Simulation summary

evGW0@r2SCAN run on AsNi2GaO6 (space group R3), lattice parameters set to SbNi2GaO6 values finished: calculated minimum direct band gap = 2.369 eV
HLE17 run on NbBiBa2O6 (space group R3) finished: calculated energy gap = 3.11 eV [measured: NbBiBa2O6 (double perovskite, R-3): band gap = 2.8 eV (film, 300 K, UV-vis-NIR absorption)]
PET-MAD-S 1.6 (machine-learned potential) run on Si5GeC4 (space group Imm2), +1% uniaxial strain along [100] finished: volume = 12.0 Å^3/atom
r2SCAN+D3(BJ) run on C2H8CdI2N4Te2 (space group P21/c) finished: enthalpy of formation = -0.29 eV atom⁻¹
r2SCAN meta-GGA run on Mg2SrP2O8 (space group P-3) finished: a = 5.231 Å, unit cell dimension c = 7.830 Å, crystallographic density Dx = 2.919 g/cm3, average nearest-neighbor distance ⟨dNN⟩ = 1.664 Å
GGA-PBEsol run on Mg2SnSiN4 (space group I-42m), at 1.5 GPa finished: mh* (harmonic average over directions) = 1.437 m0
GGA-PBEsol run on bismuth monotelluride (space group Fm-3m) finished: enthalpy of formation = -0.07 eV atom⁻¹ [measured: BiTe (P-3m1): formation enthalpy = -34 kJ/mol (298 K, EMF of concentration cells)]
DFT-LDA run on Mn3W4 (space group R-3m) finished: D(E) averaged from about 0.2 eV below to about 0.2 eV above EF = 0.997 states/eV per atom, near-EF spin polarization = 45.39 %, max. atomic spin moment ms = 1.974 μB
r2SCAN+rVV10 run on Ge2SSe (space group Pmn21), -0.8% (010) biaxial strain finished: electron effective mass = 0.30 m0
r2SCAN meta-GGA run on Fe5Sc (space group P6/mmm) finished: net magnetization = 1.96 μB per atom
PET-OMat-S (machine-learned potential) run on Ni6FeMn (space group P4/mmm) finished: VRH shear modulus G = 93.25 GPa, aggregate Young's modulus Y (VRH) = 236.5 GPa, elastic modulus C11 = 242.5 GPa, elastic modulus C12 = 131.8 GPa, elastic modulus C13 = 134.7 GPa, elastic modulus C33 = 242.9 GPa
SevenNet-l3i5 (machine-learned potential) run on CuPt4Ni3 (space group P4/mmm) finished: softest optical mode frequency at q = 0 (negative if unstable) = 52.90 cm-1